DFT results

When NiIn4 (Ccce, no. 68) (-1% isotropic strain within the (001) plane) is calculated with DFT (PBE), the mean atomic volume is 23.2 Å^3/atom.
We ran SevenNet-0 (machine-learned potential) on ScLuO3 (P3m1) and found that its mean atomic volume is 12.0 Å^3/atom.
When In2GaAlO6 (Cm, no. 8) (sheared by +2.25% between the [100] and [010] axes) is calculated with HSE06@PBE, the computed lowest direct bandgap is 3.189 eV.
When In5AlP6 (Pm, no. 6) is calculated with SevenNet-0 (machine-learned potential), the polycrystalline shear modulus in the Voigt-Reuss-Hill approximation is 28.66 GPa and the Young's modulus E in the Hill approximation is 74.00 GPa.
When WMoAl10 (P312, no. 149) is calculated with DFT (PBE), the near-Fermi-level density of states (DOS, window half-width ≈ 0.4 eV) is 0.186 states/eV per atom.
We ran DFT (PBEsol) on zirconium germanate (ZrGeO4) (Pmma, no. 51) and found that its calculated density is 5.072 g cm⁻³, its average nearest-neighbor distance is 1.933 Å, its lattice parameter along the a axis is 3.859 Å, its unit-cell edge length b is 3.809 Å, its length of lattice vector c is 10.15 Å and its mean distance d_avg of the 5 nearest atoms from the Ge site is 1.921 Å.
When marcasite-type iron diphosphide is calculated with DFT (PBE), the mean atomic volume is 12.8 Å^3/atom.
When YAH (yttrium orthoaluminate) is calculated with DFT (PBE), the mean atomic volume is 12.0 Å^3/atom. Measurements on it find a volume of 12.34 Å³/atom (diffraction).